Simulation summary

* KB3P4 (space group P-42_1m, no. 113): r2SCAN+rVV10 enthalpy of formation -0.4 eV per atom
* Rb2Be2O3 (space group P2_1/c, no. 14): DFT-r2SCAN calculated density 3.13 g/cm^3, decomposition energy ΔEd (compound minus competing phases) 35 meV/atom, cohesive energy 4.75 eV per atom
* Ba2AgFeO4 (space group P4/mmm, no. 123): r2SCAN linear response, Monte Carlo Néel temperature from linear-response theory 461 K
* manganese tetrafluoride (space group Fdd2, no. 43): r2SCAN+rVV10 maximum local magnetic moment 2.31 μB, saturation magnetization 0.63 T, energetic preference for ferromagnetism over the lowest-lying alternative ordering 1 meV per magnetic atom
* lead sesquioxide (space group Pmn2_1, no. 31): r2SCAN+rVV10 net magnetic moment μ 0.0 Bohr magnetons per atom
* BaLuScO4 (space group Cmcm, no. 63): DFT-r2SCAN enthalpy of formation -3.6 eV per atom
* Li4Ti3O7 (space group P1, no. 1): r2SCAN+U maximum local magnetic moment 0.62 μB, saturation magnetization 0.00 T, energetic preference for ferromagnetism over the lowest-lying alternative ordering -2 meV per magnetic atom
* Li13Mg2Si3 (space group P6/mmm, no. 191): DFT-PBE calculated density 1.30 g/cm^3, decomposition energy ΔEd (compound minus competing phases) 26 meV/atom, cohesive energy 2.28 eV per atom, total density of states (TDOS) at EF 0.22 per eV per atom
* SrCr2O4 (space group Fd-3m, no. 227): r2SCAN+U volume 13 Å3/atom; vs observed: SrCr2O4 (Pmmn): volume = 12.51 Å³/atom (diffraction)
* AgVCl6 (space group Fddd, no. 70): r2SCAN+rVV10 volume 24 Å3/atom
* magnesium hexafluorozirconate (space group Fm-3m, no. 225): DFT-HSE06 net magnetic moment μ 0.0 Bohr magnetons per atom
* RbPdAuCl4 (space group P21/c): PET-MAD, harmonic, on a structure that the potential relaxed and DFT didn't lowest Γ-point optical phonon frequency from a machine-learned potential (negative if imaginary) 14 cm⁻¹, MLIP highest zone-center phonon frequency without the non-analytical correction 342 cm⁻¹, lowest vibrational wavenumber among modes that double the unit cell (machine-learned force field, negative when imaginary) 8 cm⁻¹, imaginary soft-mode frequency from an ML potential (most negative value, 0 if none) 0 cm⁻¹, phonon ω_max (MLIP) 342 cm⁻¹, average phonon frequency from a machine-learning interatomic potential 144 cm⁻¹
* ScRu2Cu3Zn4 (space group P4/mmm, no. 123): DFT-r2SCAN net magnetic moment μ 0.0 Bohr magnetons per atom
* SrMnSb2 (space group Pnma, no. 62): DFT-r2SCAN net magnetic moment μ 0.0 Bohr magnetons per atom
* Pt5AgP (space group P4/mmm, no. 123): DFT-r2SCAN G 57 GPa, tensile modulus 158 GPa
* Ca3CdS4 (space group Pm-3m, no. 221): r2SCAN+rVV10 net magnetic moment μ 0.0 Bohr magnetons per atom